{"formula": "GaInSc2N4", "sg": "P4mm, #99", "xc": "ωB97X", "calculated band gap E_g [eV]": 6.3}
{"formula": "Ni2LaPC", "sg": "Cmcm, #63", "xc": "HSE06", "calculated band gap E_g [eV]": 0.0}
{"formula": "AlBAsSb", "sg": "R3m, #160", "case": "at 8 GPa", "xc": "HSE06", "calculated band gap E_g [eV]": 0.0}
{"formula": "BaCaSe2O6", "sg": "R-3", "xc": "PBEsol", "calculated band gap E_g [eV]": 4.3}
{"formula": "ZnZrTa", "sg": "Cmme", "case": "on the lattice of MgZrTa", "xc": "TM", "calculated band gap E_g [eV]": 0.0}
{"formula": "copper aluminum disulfide", "sg": "R-3m, #166", "xc": "r2SCAN+rVV10", "calculated band gap E_g [eV]": 1.8, "observed": "CuAlS2 (chalcopyrite, I-42d): band gap 3.49 eV"}
{"formula": "CoCu2Ba2O2Se2", "sg": "I4/mmm, #139", "xc": "HSE06", "remark": "doubtful", "calculated band gap E_g [eV]": 1.8}
{"formula": "NiPd2V", "sg": "P4/mmm, #123", "case": "on the lattice of VPd2Au", "xc": "r2SCAN+rVV10", "calculated band gap E_g [eV]": 0.0}
{"formula": "SnTiZrS6", "sg": "P3m1, #156", "case": "-1% uniaxial strain along [11-20]", "xc": "HSE06+D3(BJ)", "calculated band gap E_g [eV]": 1.0}
{"formula": "Nb5TaZr2S12", "sg": "P1, #1", "xc": "SCAN+rVV10", "calculated band gap E_g [eV]": 0.6}
{"formula": "GaAgSeTe", "sg": "Cc, #9", "case": "at 3 GPa", "xc": "HLE17", "calculated band gap E_g [eV]": 1.1}
{"formula": "SrBaH3Cl", "sg": "C2/m, #12", "xc": "HSE06", "calculated band gap E_g [eV]": 2.9}
{"formula": "KFrF2", "sg": "R-3m, #166", "case": "-3.6% biaxial strain in the (0001) plane, other dimensions held", "xc": "HSE06", "calculated band gap E_g [eV]": 7.1}
{"formula": "Au2Cs3Br", "sg": "Immm, #71", "case": "at 3 GPa", "xc": "PBEsol", "calculated band gap E_g [eV]": 1.6}
{"formula": "InScS2", "sg": "R-3m, #166", "case": "-1.5% biaxial strain in the (0001) plane", "xc": "AM05", "calculated band gap E_g [eV]": 0.3}
{"formula": "Ga8As7Sb", "sg": "P-4m2, #115", "case": "on the lattice of In8As7Sb", "xc": "r2SCANh", "calculated band gap E_g [eV]": 0.2}
{"formula": "Ti2CoN", "sg": "Cmcm", "xc": "HSE06", "calculated band gap E_g [eV]": 0.0}
{"formula": "Sr4SbBr5", "sg": "C2/m, #12", "xc": "HSE06", "calculated band gap E_g [eV]": 2.2}
{"formula": "PbLi2K2O4", "sg": "C2/m, #12", "xc": "rSCAN", "calculated band gap E_g [eV]": 2.2}
{"formula": "Hg3PbS2Te2", "sg": "R3m, #160", "xc": "HISS", "calculated band gap E_g [eV]": 0.0}
{"formula": "wurtzite gallium phosphide", "sg": "P63mc, #186", "case": "+1.5% biaxial strain in the (11-20) plane, other dimensions held", "xc": "HSE06", "calculated band gap E_g [eV]": 2.1, "observed": "GaP (P63mc): band gap 2.19 eV (nanostructure, film, 10 K, photoluminescence excitation)"}
{"formula": "SrCaRu2SiGe", "sg": "P4mm", "xc": "HSE06", "calculated band gap E_g [eV]": 0.0}
{"formula": "AlRhMo2", "sg": "Pmmm, #47", "xc": "MS-PBEl", "calculated band gap E_g [eV]": 0.0}
{"formula": "CaBiPO6", "sg": "P312", "xc": "PBEsol+D3(BJ)", "calculated band gap E_g [eV]": 1.7}
{"formula": "Al4GaSb3As2", "sg": "R3m, #160", "xc": "HISS+SOC", "calculated band gap E_g [eV]": 0.6}
{"formula": "HgAg2GeS2TeSe", "sg": "P1, #1", "case": "on the lattice of Ag2HgSnS2TeSe", "xc": "HSE06", "calculated band gap E_g [eV]": 0.7}
{"formula": "TiCuCoAl", "sg": "F-43m", "case": "on the lattice of TiIrCoAl", "xc": "WC", "calculated band gap E_g [eV]": 0.0}
{"formula": "Mg2BaH6", "sg": "P4/mmm, #123", "xc": "LAK", "calculated band gap E_g [eV]": 3.2}
{"formula": "Zn3HgCd2S6", "sg": "P3m1, #156", "case": "-1% biaxial strain in the (10-10) plane", "xc": "WC", "calculated band gap E_g [eV]": 0.8}
{"formula": "GaAuS2", "sg": "I-42d, #122", "case": "on the lattice of AgGaS2", "xc": "HSE06", "calculated band gap E_g [eV]": 1.0}
{"formula": "VTi2Si6", "sg": "C222, #21", "xc": "LDA", "calculated band gap E_g [eV]": 0.0}
{"formula": "Cd2Cs2SSe2", "sg": "C2/m, #12", "case": "on the lattice of Rb2Cd2SSe2", "xc": "r2SCAN", "calculated band gap E_g [eV]": 2.0}